Simulation summary

Compound	Symmetry	Case	Method	Remark	Result	experiment
alpha-germanium selenide	-	2D sheet, N = 4 layers	rev-vdW-DF2	-	electron affinity χ 3.90 eV	GeSe (Pnma): electron affinity = 4.27 eV (ionisation energy less the band gap)
rhombohedral Al2CTe	R3m	-	SevenNet-l3i5 (machine-learned potential)	without LO-TO splitting	highest phonon wavenumber at q = 0 (without LO–TO splitting) 623 cm⁻¹	-
monoclinic ordered Hf0.5Zr0.5PCl	Pm	-	PET-OMat-S+D3(BJ) (machine-learned potential)	-	ΔHf -1.22 eV per atom	-
hexagonal WMo2C3	P-6m2	-	r²SCAN+SOC	doubtful: it includes the strain energy of another functional's geometry	ΔHf -0.20 eV per atom	-
monoclinic Ta2Nb4C3	Cm	Sn-for-Ta substitution (SnTa) (site 2 of 2), 1 out of 6	LDA	-	a-axis length 11.22 Å; b 3.093 Å; c 7.281 Å; mean distance between the dopant and its 3 nearest neighbours 2.414 Å; relative variation of the volume per atom 0.827 %	-
tetragonal RuCoNi2Si8	P4/mmm	-	GGA-PBE	-	a-axis length 5.511 Å; c 5.402 Å	-
cubic ordered ScAs0.25P0.75	Pm-3m	-	PET-OMat-S (machine-learned potential)	-	incompressibility 93 GPa	-
monoclinic BiSbS3	Cm	Cd-for-Bi substitution (CdBi) (3-fold site), 1 out of 6	PBE+D3(BJ)	-	calculated E_gap (HOMO-LUMO) 0.000 eV	-
orthorhombic Li2PdO2	Immm	-	HSE06@PBE	-	calculated lowest direct band-gap energy E_dir 3.691 eV	-
YNi2Si2	I4/mmm	(100) surface, 4.0 Å film	GGA-PBE	-	WF 4.27 eV	-
trigonal AlIn2Ga9N12	P31m	-	SCAN	doubtful: it includes the strain energy of another functional's geometry	InGa3N4–AlGa3N4 mixing energy (P3m1 endmembers as reference) -10.78 meV atom⁻¹	-
PtNiAl2	I4/mmm	(100) surface, 8.3 Å film	GGA-PBEsol	-	γ_surf 1.50 J m-2	-
orthorhombic TiVSiGe	Pmm2	Ag-for-Ti substitution (Ag_Ti) (next to 4 Ge, 2 Si and 6 Ti), 1 out of 8	r²SCAN	doubtful	ΔE_sub 2.42 eV	-
orthorhombic PbCdSe2	Pmn21	-	GGA-PBE	doubtful: it includes the strain energy of another functional's geometry	ΔHf -0.47 eV per atom	-
hexagonal MgBC	P-6m2	(11-20)-oriented surface, slab thickness = 8.5 Å	PW91	-	WF 3.40 eV	-
ZnO	Imm2	N substituting for O, under -4.5% of biaxial strain in the (110) plane, 25% N	GGA-PBE	doubtful	M_tot per cell 0.163 μ_B; largest on-site spin moment 0.029 μ_B	-
rhombohedral bismuth triiodide	-	2D sheet, layer number N = 1	LDA	-	cleavage energy Ecl 0.14 J m-2	-
MnWO4	P2/c	(001) surface, 10.0 Å film	GGA-PBE	doubtful: it includes the strain energy of another functional's geometry	γ_surf 0.97 J m-2	-
monoclinic SnGe2N4	P21/m	-	RPBE	doubtful	hole effective mass mh* harmonically averaged over directions 4.938 m0	-
monoclinic silver carbonate	-	(001)-oriented surface, slab thickness = 14.8 Å	rSCAN	doubtful: it includes the strain energy of another functional's geometry	γ_surf 0.53 J m-2	-
Li6VBr7Cl	I4mm	-	PET-OMat-S (machine-learned potential)	-	VRH shear modulus G 13.57 GPa; aggregate Young's modulus Y (VRH) 33.96 GPa; highest Γ-point phonon frequency of the simulation cell 355.5 cm⁻¹; Li6VCl8–Li6VBr8 mixing energy (Fm-3m endmembers as reference) 3.466 meV atom⁻¹; νH 0.252; longitudinal wave velocity of the polycrystalline aggregate 3.424 km s⁻¹	-
rhombohedral ZnSiN2 (zinc silicon nitride)	R3m	-	GGA-PBE	-	incompressibility 168 GPa	-
rhombohedral ordered InP0.5Sb0.5	R3m	Ge-for-In substitution (GeIn) (next to 3 P and 1 Sb), 1 out of 14	GGA-PBE	-	mean density of states in a window of roughly ±0.4 eV centred on EF 0.138 states/eV per atom	-
monoclinic Cr2VTe4	C2/m	(001)-oriented surface, slab thickness = 6.1 Å	GGA-PBE	-	γ_surf 0.67 J m-2	-